Simulation summary

When AgTaS3 (Cmc21) is measured, the volume is 18.39 Å³/atom (diffraction). Calculations on AgTaS3 [Pnma, orthorhombic] with r²SCAN yield a cell volume per atom of 23 A^3/atom.
Calculations on ZnRh2SiS6 [Imma, orthorhombic] with r²SCAN yield a cell volume per atom of 18 A^3/atom.
Calculations on SnS(P2S6) [P1] with r2SCAN+rVV10 yield a cell volume per atom of 23 A^3/atom.
Experimentally, SrZnO2 (Pnma) has a volume of 13.90 Å³/atom (diffraction). With r2SCAN+U, we obtain for SrZnO2 [Pnma] a cell volume per atom of 14 A^3/atom.
Calculations on Gd2Ni2O5 [P21/m, monoclinic] with r2SCAN+U yield a cell volume per atom of 13 A^3/atom.
With HSE, we obtain for LiCd2InTe4 [I-4, tetragonal] a cell volume per atom of 34 A^3/atom.
Calculations on Nb3C3Sb [P4mm, tetragonal] with r²SCAN yield a cell volume per atom of 13 A^3/atom.
Calculations on Sc2Au4ZnAl [P4/mmm] with r²SCAN yield a cell volume per atom of 17 A^3/atom.
With r²SCAN, we obtain for indium(I) oxide [Cmcm, orthorhombic] a cell volume per atom of 21 A^3/atom.
Calculations on nickel(II) tellurite [Pnma, orthorhombic] with r²SCAN yield a cell volume per atom of 12 A^3/atom.
With r2SCAN+rVV10, we obtain for LuVBi2 [P4/nmm, tetragonal] a cell volume per atom of 29 A^3/atom.
With r²SCAN, we obtain for ScTiPt2 [P4/mmm, tetragonal] a cell volume per atom of 17 A^3/atom.
Calculations on Mg3Fe9O16 [I-42d, tetragonal] with r2SCAN+U yield a cell volume per atom of 11 A^3/atom.
With r²SCAN, we obtain for CaAl2TaS6 [P-1, triclinic] a cell volume per atom of 24 A^3/atom.
With r2SCAN+rVV10, we obtain for AgSnBr3 [R3c, rhombohedral] a cell volume per atom of 31 A^3/atom.
Calculations on NbWS5 [P21/m] with r2SCAN+rVV10 yield a cell volume per atom of 21 A^3/atom.
Calculations on HfTa2N4H2 [R-3m] with GGA-PBEsol yield a cell volume per atom of 10 A^3/atom.
Calculations on MoMnSi [Pnma, orthorhombic] with r²SCAN yield a cell volume per atom of 14 A^3/atom.
With r²SCAN, we obtain for Au2ScRuO6 [Pc, monoclinic] a cell volume per atom of 13 A^3/atom.
With r²SCAN, we obtain for TaV2In [P42/mmc, tetragonal] a cell volume per atom of 17 A^3/atom.
Calculations on Cu2Mn(PO4)2 [P-1, triclinic] with r2SCAN+U yield a cell volume per atom of 12 A^3/atom.
Calculations on Sr2OsC2 [P-3m1] with r²SCAN yield a cell volume per atom of 21 A^3/atom.
Calculations on InMoO [P-3] with r²SCAN yield a cell volume per atom of 17 A^3/atom.
Calculations on Sr2Y2Se5 [P4/mmm] with r²SCAN yield a cell volume per atom of 30 A^3/atom.